DFT results

- trigonal Sr2(OH)2BrCl (#156): HSE06 hybrid DFT calculated min. direct gap 5.81 eV, calculated fundamental gap including spin–orbit effects 5.64 eV, calculated minimum direct band gap with spin-orbit coupling 5.64 eV
- EuAgP (P63/mmc): r2SCAN meta-GGA 11 component of the elastic stiffness tensor in Voigt notation 144 GPa, 12 component of the elastic stiffness tensor in Voigt notation 55.1 GPa, 13 component of the elastic stiffness tensor in Voigt notation 36.9 GPa, 33 component of the elastic stiffness tensor in Voigt notation 78.3 GPa, 44 component of the elastic stiffness tensor in Voigt notation 37.2 GPa
- tetragonal Nb2PtSn (#123): r2SCAN meta-GGA number of 4d electrons per niobium atom in filled states 4.3, occupied Nb 4d band center relative to the Fermi level -2.31 eV, number of 5d electrons per platinum atom in filled states 8.9, occupied Pt 5d band center relative to the Fermi level -3.78 eV, number of 5s electrons per tin atom in filled states 1.2, occupied Sn 5s band center relative to the Fermi level -8.76 eV
- Fr2MnVS4 (C2/c): r²SCAN+rVV10 Vzz at the V nucleus -7.29 ×10²¹ V/m², V quadrupolar asymmetry parameter ηQ 0.12, absolute value of eQV_zz/h at the vanadium nucleus 9.17 MHz, highest NQR transition frequency for V 1.96 MHz
- YNi3 (R-3m): r2SCAN meta-GGA Drude plasma frequency 2.76 eV, r.m.s. Fermi speed 2.46 ×10⁵ m/s, ρ0 × λ 17.6 ×10⁻¹⁶ Ω m², ħω_p,min 2.42 eV, max. plasma freq. 2.91 eV, product of bulk resistivity and mean free path (ρ0λ) along the optimal axis 16.4 ×10⁻¹⁶ Ω m²
- trigonal LaYRh2Ga2 (#164): r2SCAN meta-GGA heat of formation -0.86 eV per atom
- BaSi(PO4)2 (R-3m): r2SCAN meta-GGA energy spacing of the two uppermost valence bands 0.00 eV
- orthorhombic PtF4 (#64): r²SCAN+rVV10 hull distance 73 meV/atom, atomization energy per atom 3.32 eV per atom, density ρ 7.71 g/cc, E_form (SOC) -1.418 eV per atom; vs experimental value: PtF4 (Fdd2): density 7.08 g/cm³, formation enthalpy -681.2 kJ/mol (at 298 K, by solution calorimetry)
- orthorhombic TcOI2 (#71): r²SCAN+rVV10 volume per atom 24.9 Å³ per atom
- Ba3In2Sn2 (Immm): r2SCAN meta-GGA Drude plasma frequency 2.00 eV, r.m.s. Fermi speed 4.00 ×10⁵ m/s, ρ0 × λ 52.3 ×10⁻¹⁶ Ω m², ħω_p,min 0.70 eV, max. plasma freq. 2.64 eV, product of bulk resistivity and mean free path (ρ0λ) along the optimal axis 29.6 ×10⁻¹⁶ Ω m²
- HoZn2 (Imma): r2SCAN meta-GGA average Bader volume of Ho 17.4 Å^3, average Bader volume of Zn 20.2 Å^3
- monoclinic AgZn5Al4 (#12): r2SCAN meta-GGA volume per atom 15.4 Å³ per atom